Computed values

| Crystal | Space group | Case | Theory | Remark | Result | lab value |
|---|---|---|---|---|---|---|
| ScRuIn | I4mm | (110) surface, 7.1 Å film | vdW-DF3-opt1 | - | work function 4.32 eV | - |
| MgGaAlSeS2Te | P1, no. 1 | - | HSE06 | - | density 3.643 g/cm³; mean distance to the nearest neighbour 2.366 Å; lattice constant a 5.670 Å; lattice constant b 5.920 Å; lattice constant c 6.567 Å; mean distance from Se to its 3 nearest neighbours 2.465 Å | - |
| MgHgSe2 | Cm | - | PBEsol | - | shear modulus (Hill average) 14.45 GPa; Young's modulus (Hill average) 39.45 GPa; Poisson's ratio (Hill average) 0.365; longitudinal speed of sound in a polycrystal 3.432 km/s; transverse speed of sound in a polycrystal 1.581 km/s; elastic Debye temperature 175.7 K | - |
| L12 FePd3 | - | substitutional Mo on the Fe site (MoFe), 1 in 8 | optB86b-vdW | - | density of states within about 0.4 eV of the Fermi level 1.106 states/eV per atom; spin polarisation near the Fermi level -45.40 %; largest spin moment on one atom 3.303 μB | - |
| elemental silicon (Si) | Ia-3, no. 206 | substitutional Mo (MoSi), 1 in 64 | LDA | doubtful: it includes the strain energy of another functional's geometry | substitution energy 1.99 eV | - |
| M-YTaO4 | C2/c | (110) surface, 4.7 Å film | HSE06 | - | calculated band gap 5.80 eV | bulk YTaO4 (C2/c): optical gap = 5.0 eV (single crystal, absorption edge from Tauc plots of polarized transmittance) |
| MgNbPt2 | P4/mmm | neutral Nb vacancy, 32-atom cell, from the pure elements | PBEsol | doubtful | formation energy 2.91 eV | - |
| tetradymite (Bi2Te2S) | - | - | r2SCAN+D3(BJ) | - | lattice constant a 4.254 Å; lattice constant c 30.47 Å | a = 4.238, c = 29.589 Å (tetradymite) |
| InGa2AsSb2 | P3m1, no. 156 | neutral antisite As on the Sb sublattice (AsSb) (next to 4 Ga), 24-atom cell, from the pure elements | r2SCAN | - | formation energy -0.23 eV | - |
| Fe2Ir3 | R-3m, no. 166 | (10-11) slab, 9.2 Å film | r2SCAN | - | work function 4.92 eV | - |
| B20 cobalt monosilicide | - | substitutional Ni on the Si site (NiSi), 1 in 16 | r2SCAN | doubtful: the moment doesn't fit the electron count, so bands are partly filled on this k-mesh | net spin moment of the cell 5.556 μB; largest spin moment on one atom 0.743 μB | - |
| Sc3PdAg2 | P4/mmm, no. 123 | neutral antisite Pd on the Sc sublattice (PdSc) (14-fold site), 24-atom cell, from the pure elements | BEEF-vdW | doubtful: it includes the strain energy of another functional's geometry | formation energy -0.10 eV | - |
| Ta5Pd | P4/mmm, no. 123 | (110) slab, 7.0 Å film | r2SCAN+SOC | doubtful: it includes the strain energy of another functional's geometry | surface energy 2.58 J/m2 | - |
| HfCrP | P-62m, no. 189 | (10-10) slab, 5.7 Å film | r2SCAN | - | work function 3.94 eV | - |
| Hf2CuSi4 | Cmcm, no. 63 | (001) slab, 3.6 Å film | LDA | - | work function 4.53 eV | - |
| MgBe2P2 | P-3m1, no. 164 | (11-20) slab, 7.3 Å film | SevenNet-0+D3(BJ) (machine-learned potential) | - | surface energy 1.27 J/m2 | - |